We ran r2SCAN on Fr<sub>2</sub>AsOCl<sub>3</sub>F<sub>2</sub> (Cm) and found that its volume is 27.8 Å³/atom.
When ScCsS<sub>2</sub> (P6<sub>3</sub>/mmc) (pressure: 3 GPa) is calculated with r2SCAN+D3(BJ)-ATM, the volume is 24.3 Å³/atom.
When rock-salt zirconium(III) nitride (Fm-3m) ([111] axis strained uniaxially by +1.5%) is calculated with LDA, the volume is 11.6 Å³/atom. In experiments on unstrained ZrN (Fm-3m), the volume is 11.99 Å³/atom (diffraction).
We ran r2SCAN on lithium zinc thiophosphate (LiZnPS<sub>4</sub>) (I-4) and found that its volume is 21.3 Å³/atom. When LiZnPS4 (I-4) is measured, the volume is 20.96 Å³/atom (diffraction).
We ran PBEsol on RhV (P4/mmm) and found that its volume is 13.2 Å³/atom. Experiment gives RhV (P4/mmm) a volume of 13.58 Å³/atom (diffraction).
We ran vdW-DF-cx on Zn<sub>2</sub>RuY<sub>3</sub> (P4/mmm) and found that its volume is 21.0 Å³/atom.
When Hg<sub>2</sub>Mg<sub>2</sub>Te<sub>3</sub>Se (Fmm2) is calculated with r2SCAN, the volume is 32.8 Å³/atom.
We ran MS-PBEl on AlInPAs (R3m) and found that its volume is 24.7 Å³/atom.
When Al<sub>4</sub>NPAs<sub>2</sub> (P-42m) ((001) biaxial strain, ε = +1%) is calculated with TM, the volume is 18.4 Å³/atom.
When Sn2Si7C (R3m) (+1.5% biaxial strain in the (0001) plane) is calculated with MACE-MPA-0 (machine-learned potential), the volume is 21.5 Å³/atom.
We ran r2SCAN+rVV10 on MoZrSe<sub>3</sub>Te (P3m1) ((0001) biaxial strain, ε = -0.5%) and found that its volume is 23.9 Å³/atom.
We ran LDA on Ni<sub>2</sub>CuPt<sub>3</sub>Nb<sub>6</sub> (C2/m) and found that its volume is 14.7 Å³/atom.